Crystal	Space group	System	Method	Remark	Result	experimental value
Zr₂Co₂Sn	-	film with its surfaces parallel to the (100) planes, around 11 Å in thickness, indices relative to the ordered structure's axes, outermost Co exchanged for Mn	PBEsol	-	density of states within about 0.2 eV of the Fermi energy 0.918 states/eV per atom; spin polarization near the Fermi level -7.90 %; max. atomic spin moment ms 3.674 μB	-
Mg₃Au₂In	Pmc2₁, #26	Sn(In) defect, 1/4 substitution	vdW-DF2	doubtful: it includes the strain energy of another functional's geometry	substitutional energy 0.15 eV	-
Pt₂NiCu₉	Cmmm, #65	V(Cu)[0] defect (site 3 of 4), supercell of 24 atoms	r²SCAN	-	average outward displacement of the defect's nearest neighbors -0.021 Å; maximum change in position of a host atom 0.066 Å	-
barium disilicide	P4₃32, #212	V(Si)[0] defect, Ba-rich case, periodic cell with 48 atoms	PET-OMat-S+D3(BJ) (machine-learned potential)	-	E_f 0.08 eV	-
Hf₃Zr₂C₃N₂	Cm, #8	-	r²SCAN	doubtful: the k-mesh, or the interpolation on it, may be too coarse	density of states within about 0.4 eV of the Fermi energy 0.209 states/eV per atom	-
SnGe₂C₄Si	I4̄, #82	-	HSE06	-	density ρ 5.731 g cm⁻³; mean distance to the closest neighbouring atom 1.954 Å; unit cell dimension a 4.623 Å; cell length c 9.224 Å; mean bond length at the Ge site for 4-fold coordination 1.988 Å; mean bond length at the C site for 4-fold coordination 2.004 Å	-
Sn2MnTe4	C2/m	(110) surface, 11.7 Å film	r²SCAN	doubtful: it includes the strain energy of another functional's geometry	specific surface energy 0.27 J/m2	-
La₈Ge₅Sb	I4̄, #82	Laᵢ[0] defect, 28-atom cell, μi = μi(pure element)	LDA	doubtful: it includes the strain energy of another functional's geometry	E_f 1.25 eV	-
Sc₅GeS₄	I4/m, #87	(001) facet, film 10.4 angstroms in thickness	WC	-	calculated electronic band gap 0.00 eV	-
zircon-type scandium vanadate	I4₁/amd, #141	W(Sc) defect, 1/6 substitution	optB86b-vdW	doubtful: the moment doesn't fit the electron count, so bands are partly filled on this k-mesh	calculated max. energy gap near EF 2.149 eV; calculated gap between the highest occupied and lowest unoccupied levels 0.000 eV	undoped ScVO4 (I41/amd): optical gap = 3.49 eV (77 K, lowest band of the luminescence excitation spectrum)
Ag₂HfS₂Te	C2/m, #12	-	r²SCAN	-	directionally averaged hole effective mass (harmonic mean) 0.360 m0	-
Sn3Ge5C2	Imm2	(010) surface, 7.7 Å film	r²SCAN	-	mean distance to the closest neighbouring atom 2.298 Å; distance between the top and bottom atomic planes of the slab 7.345 Å; minimum interatomic distance 1.929 Å	-
Ti₂ZrMoSeS₇	Cm, #8	-	PET-OMat-S (machine-learned potential)	doubtful: it includes the strain energy of another functional's geometry	mixing energy relative to Ti₂ZrMoSe₈ and Ti₂ZrMoS₈ in the C2/m structure -1.969 meV per atom	-
UWB4	Cmmm	neutral O interstitial, 24-atom cell	LDA	doubtful	total spin moment ms of the cell 0.000 μB	-
LaCuPdSb₂	P4/nmm, #129	Cu(Sb)[0] defect (4-fold site), 40-atom cell, μi = μi(pure element)	PET-MAD-S 1.6 (machine-learned potential)	-	E_f 0.27 eV	-
Lu₅Ge₃C	P6₃/mcm, #193	V(C)[0] defect, supercell of 36 atoms	r²SCAN	-	density of states within about 0.4 eV of the Fermi energy 0.315 states/eV per atom	-